{"compound": "tetragonal Ti5Ir", "space_group": "P4/mmm, No. 123", "method": "DFT (r2SCAN)", "remark": "doubtful: it includes the strain energy of another functional's geometry", "ΔEf [eV atom⁻¹]": -0.34}
{"compound": "tetragonal BaMg4GeSi2", "space_group": "P4/mmm, No. 123", "method": "DFT (LDA)", "ΔEf [eV atom⁻¹]": -0.37}
{"compound": "BaAu2O2", "space_group": "I41/amd", "method": "DFT (r2SCAN)", "ΔEf [eV atom⁻¹]": -1.31}
{"compound": "Cr3Mo3Ge2", "space_group": "R32", "method": "PET-OMat-S (machine-learned potential)", "ΔEf [eV atom⁻¹]": -0.07}
{"compound": "tetragonal K2AlH5", "space_group": "P4/mmm, No. 123", "method": "vdW-DF-cx", "ΔEf [eV atom⁻¹]": -0.35}
{"compound": "monoclinic SrSbO3", "space_group": "C2/m, No. 12", "method": "DFT (LDA)", "ΔEf [eV atom⁻¹]": -2.34}
{"compound": "monoclinic Pt6Mn5Al", "space_group": "C2/m, No. 12", "method": "DFT-PBEsol", "remark": "not the ground state", "ΔEf [eV atom⁻¹]": -0.27}
{"compound": "trigonal Nb3TeI7", "space_group": "P3m1, No. 156", "method": "rev-vdW-DF2", "ΔEf [eV atom⁻¹]": -0.85}
{"compound": "monoclinic C2H6Cu", "space_group": "P2_1/c, No. 14", "method": "r²SCAN+D3(BJ)", "ΔEf [eV atom⁻¹]": 0.13}
{"compound": "orthorhombic YTa3O9", "space_group": "Pnma, No. 62", "method": "DFT (LDA)", "remark": "doubtful: it includes the strain energy of another functional's geometry", "ΔEf [eV atom⁻¹]": -3.44}
{"compound": "orthorhombic Y4SnPTe2", "space_group": "Imma, No. 74", "system": "C2/m order with 46% unlike pairs", "method": "DFT-PBEsol", "ΔEf [eV atom⁻¹]": -1.36}
{"compound": "tetragonal Zr2Ir", "space_group": "I4/mcm, No. 140", "method": "PET-OMAD-S (machine-learned potential)", "ΔEf [eV atom⁻¹]": -0.66}
{"compound": "PtNiCu3Al5", "space_group": "P4mm", "method": "MS-B86bl", "remark": "doubtful: it includes the strain energy of another functional's geometry", "ΔEf [eV atom⁻¹]": -0.50}
{"compound": "orthorhombic Cs4Au2PBi", "space_group": "Amm2, No. 38", "method": "DFT-PBEsol", "ΔEf [eV atom⁻¹]": -0.44}
{"compound": "Sc2BiSbSe6", "space_group": "Cm", "method": "rVV10", "ΔEf [eV atom⁻¹]": -0.97}
{"compound": "MgZn3Se4", "space_group": "Cm", "method": "hybrid DFT (HSE06)", "ΔEf [eV atom⁻¹]": -1.00}
{"compound": "BaLa2Fe", "space_group": "R-3m", "method": "DFT (r2SCAN)", "ΔEf [eV atom⁻¹]": 0.36}
{"compound": "monoclinic zinc metagermanate", "space_group": "P2_1/m, No. 11", "method": "rSCAN", "remark": "doubtful: it includes the strain energy of another functional's geometry", "ΔEf [eV atom⁻¹]": -1.71}
{"compound": "NaCdF3", "space_group": "R3c", "method": "hybrid DFT (HSE06)", "ΔEf [eV atom⁻¹]": -2.53}
{"compound": "tetragonal Sr2Pt3LiAs4", "space_group": "P-4m2, No. 115", "method": "DFT (LDA)", "remark": "doubtful: it includes the strain energy of another functional's geometry", "ΔEf [eV atom⁻¹]": -0.87}
{"compound": "rhombohedral CoPd2PtTe6", "space_group": "R-3, No. 148", "method": "hybrid DFT (HSE06)", "ΔEf [eV atom⁻¹]": -0.32}
{"compound": "AgCu7", "space_group": "P-6m2", "method": "DFT (LDA)", "remark": "doubtful: it includes the strain energy of another functional's geometry", "ΔEf [eV atom⁻¹]": 0.33}
{"compound": "NaPbCoH6", "space_group": "F-43m", "method": "RPA@PBEsol", "remark": "doubtful: it includes the strain energy of another functional's geometry", "ΔEf [eV atom⁻¹]": 0.05}
{"compound": "orthorhombic Mg2Sn2PAs3", "space_group": "Amm2, No. 38", "method": "DFT-PBEsol", "ΔEf [eV atom⁻¹]": -0.21}
{"compound": "hexagonal La2NiCuGe2", "space_group": "P-6m2, No. 187", "method": "BEEF-vdW", "remark": "doubtful: it includes the strain energy of another functional's geometry", "ΔEf [eV atom⁻¹]": -0.67}
{"compound": "hexagonal silicon disulfide", "space_group": "P6_322, No. 182", "expt.": "SiS2 (Ibam): formation enthalpy -250 kJ/mol (298 K, thermochemical tables)", "method": "RPA@r²SCAN", "ΔEf [eV atom⁻¹]": -0.55}
{"compound": "hexagonal LaPt", "space_group": "P6_3/mmc, No. 194", "expt.": "LaPt (Cmcm): formation enthalpy -1.03 eV/atom (298 K, high temperature calorimetry)", "method": "rev-vdW-DF2", "ΔEf [eV atom⁻¹]": -1.07}
{"compound": "monoclinic RuCuAl4", "space_group": "C2/m, No. 12", "method": "r²SCAN+rVV10", "ΔEf [eV atom⁻¹]": -0.39}
{"compound": "La2ScAg", "space_group": "I4/mmm", "method": "DFT (r2SCAN)", "ΔEf [eV atom⁻¹]": -0.09}
{"compound": "hexagonal Mn3Se4", "space_group": "P6_3/m, No. 176", "system": "spins ferromagnetic", "method": "DFT (r2SCAN)", "ΔEf [eV atom⁻¹]": -0.76}
{"compound": "LiRuSi2O6", "space_group": "R3", "method": "DFT (r2SCAN)", "ΔEf [eV atom⁻¹]": -2.11}
{"compound": "monoclinic MgSbTe2I", "space_group": "C2/m, No. 12", "method": "mBEEF", "ΔEf [eV atom⁻¹]": -0.60}